formula, space group, system, method, remark, result, expt.
Ge₃Mg₂S₆Zn, P2/m, under 9 GPa pressure, r2SCAN, -, volume per atom 16.6 A^3/atom, -
Ti-Ru-Pt-Al compound TiRuPtAl, I4̄m2, -, r2SCAN, -, ΔE_f -0.99 eV/atom, -
ordered Zr₀.₅Ti₀.₅WC₂, C2/m, under biaxial strain of +2.4% in the (001) plane, r2SCAN, -, longest center-to-vertex distance in the Ti coordination polyhedron 2.249 angstrom; lattice strain perpendicular to the (001) planes -1.710 %, -
Ba3SrAu2O, C2/m, -0.5% uniaxial strain along [010], r2SCAN, -, a-axis lattice constant 7.307 angstrom; b 16.82 angstrom; unit-cell edge length c 4.990 angstrom; crystal density 6.740 g/cc; mean nearest-neighbor separation 2.872 angstrom; shortest Sr–X distance (X in the first shell) 2.495 angstrom, -
Bi₂C₁₅O₁₅W₃, P1̄, under 0.5 GPa pressure, vdW-DF3-opt2, doubtful: the cell isn't fully relaxed, volume per atom 16.1 A^3/atom, Bi2C15O15W3 (P-1) at ambient pressure: volume = 17.61 Å³/atom (diffraction)
anatase-type O₂Zr, -, -, SevenNet-l3i5 (machine-learned potential), -, ΔE_f -3.33 eV/atom, "O2Zr (phase not stated): formation enthalpy = -1101.3 kJ/mol, or -3.8047 eV/atom (298 K)"
La₂STe₂, R3̄m, under biaxial strain of +1.5% in the (0001) plane, r2SCAN+D3(BJ), -, volume per atom 36.0 A^3/atom, -
N, Immm, -, LDA, doubtful, hole eff. mass (directional harmonic avg.) 5.046 m0, -
ordered IrRhZnAl₀.₇₅Ga₀.₂₅, P4̄2m, -, PBEsol+DMFT, -, theoretical energy gap 0.00 eV, -
Br₃Cl₂GeIRb₂, Cm, "Cm-ordered, unlike-pair fraction 60%", rMGGAC, -, median photon energy hν for optical transitions 8.846 eV, -
MnAgF6, R-3, -, PBEsol, -, ΔE_f -1.86 eV/atom, -
Zr2Ta3Cr, R-3m, -, rMS-RPBEl, -, volume per atom 18.7 A^3/atom, -
Li3CdIr4Rh4Al4, P-43m, -, r2SCAN, -, ΔE_f -0.60 eV/atom, -
Br₂IK, P6₃/mmc, -, PET-MAD-S 1.6+D3(BJ) (machine-learned potential), doubtful: it relaxed to a cell whose proportions differ from the given one's by over 8%, volume per atom 46.0 A^3/atom, -
Ag-Al compound AgAl₇, Fm3̄m, -, MACE-MPA-0 (machine-learned potential), -, lowest zone-centre optic mode frequency (negative when imaginary) 68.78 1/cm, -
AgAlCl₆FrK, F4̄3m, -, PET-MAD-S 1.6 (machine-learned potential), -, isotropic aggregate V_P 3.686 km s⁻¹; transverse sound velocity v_t of the polycrystalline aggregate 1.989 km s⁻¹; elastic Debye temperature θ_D 222.2 K, -
Mo-Al compound MoAl₅, P6₃22, -, HSE06, -, volume per atom 15.2 A^3/atom, volume = 15.43 Å³/atom (diffraction)
Ti-Ir-Bi compound Ti₆IrBi, Pm3̄, under 6 GPa pressure, r2SCAN, -, a-axis lattice constant 5.069 angstrom; crystal density 8.779 g/cc; mean nearest-neighbor separation 2.490 angstrom, -
Ta-Mn-Al compound Ta₂Mn₃Al, P4/mmm, "-3.6% biaxial strain in (110), no Poisson relaxation", rMS-RPBEl, -, total magnetic moment per atom 0.26 μ_B/atom, -
InN (indium nitride), R3m, -, MACE-MPA-0 (machine-learned potential), -, volume per atom 16.2 A^3/atom, InN (P63mc): volume = 15.39 Å³/atom (diffraction)
Ni₅Si₂ (nickel silicide), C2/c, -, PBEsol, doubtful: it relaxed to a cell whose proportions differ from the given one's by over 8%, DOS near E_F (about ±0.4 eV) 0.598 states/eV per atom; Voigt–Reuss–Hill shear modulus 54.55 GPa; E_Hill 151.2 GPa; VRH Poisson's ratio 0.386; isotropic aggregate V_P 6.176 km s⁻¹; transverse sound velocity v_t of the polycrystalline aggregate 2.663 km s⁻¹, -
ordered Mg₀.₅Cd₀.₂₅Zn₀.₂₅Te, I4̄2m, -, PET-OMat-S+D3(BJ) (machine-learned potential), -, ΔE_f -0.58 eV/atom, -
NaHg₂LaP₂ (sodium mercury lanthanum phosphide), P3̄m1, -, HSE06, doubtful: it includes the strain energy of another functional's geometry, ΔE_f -0.42 eV/atom, -
Co-Pt-Pd-Ni compound Co₃PtPdNi₇, Pmmm, -, SevenNet-l3i5 (machine-learned potential), -, K_0 215 GPa, -